Calculated properties

r²SCAN+rVV10 gives As₃PdRbTh₂ (space group P6̄m2) an atomic volume of 28.2 Å3/atom.
DFT-r2SCAN predicts that F₆HfLiRb (space group Pnma) has an atomic volume of 15.7 Å3/atom.
optB86b-vdW gives AlBi₂InSe₆ (space group R3m) an atomic volume of 26.3 Å3/atom.
DFT-r2SCAN gives CuNiO₆Tm₂ (space group R3) an atomic volume of 10.5 Å3/atom.
r²SCAN+D4 predicts that Cd(OH)Cl (space group P3m1) has an atomic volume of 14.9 Å3/atom. Experimentally, Cd(OH)Cl (P63mc) has a volume of 14.87 Å³/atom (diffraction).
DFT-r2SCAN predicts that Pd2Sb (space group I4/mmm) has an atomic volume of 17.9 Å3/atom.
DFT-r2SCAN predicts that Be₄N₂O (space group Fd3̄m) has an atomic volume of 6.9 Å3/atom.
DFT-r2SCAN gives LiPd (space group P6̄m2) an atomic volume of 13.7 Å3/atom. Experimentally, it has a volume of 13.85 Å³/atom (diffraction).
DFT-r2SCAN predicts that BiMg (space group P3̄m1) has an atomic volume of 31.4 Å3/atom.
DFT-r2SCAN gives Ba2PdH6 (space group Fmmm) an atomic volume of 15.3 Å3/atom.
DFT-r2SCAN gives ThAu3 (space group P63/mmc) an atomic volume of 21.9 Å3/atom.
DFT-r2SCAN gives KP2N3F2 (space group P-6) an atomic volume of 15.3 Å3/atom.
HSE06+D3 predicts that CaNa₂O₂ (space group P3̄m1) has an atomic volume of 12.9 Å3/atom.
DFT-r2SCAN gives GaLa₃N (space group Cmcm) an atomic volume of 25.9 Å3/atom.
r²SCAN+rVV10 gives In3SbTe2 (space group I4/mmm) an atomic volume of 28.8 Å3/atom.
DFT-r2SCAN gives I₂KO₆Rb (space group Pm) an atomic volume of 18.3 Å3/atom.
DFT-r2SCAN predicts that Ba₂MoO₄ (space group I4/mmm) has an atomic volume of 15.7 Å3/atom.
DFT-r2SCAN predicts that Cu₂InSr (space group R3̄m) has an atomic volume of 23.2 Å3/atom.
DFT-r2SCAN predicts that delta′-NNb has an atomic volume of 10.6 Å3/atom. As measured, it has a volume of 10.55 Å³/atom (diffraction).
DFT-r2SCAN predicts that Hf2TiSb (space group I-4) (no spin) has an atomic volume of 21.0 Å3/atom.
DFT-HSE06 predicts that SnO (space group Pbca) has an atomic volume of 21.2 Å3/atom. Experiment gives SnO (P4/nmm) a volume of 17.46 Å³/atom (diffraction).
DFT-r2SCAN gives BaNiSn2Sb (space group I4mm) an atomic volume of 25.9 Å3/atom.
rev-vdW-DF2 gives Hf3TcCl2 (space group P4mm) an atomic volume of 19.9 Å3/atom.
DFT-r2SCAN predicts that Mg₄Zn₃ (space group P6/mmm) has an atomic volume of 18.3 Å3/atom.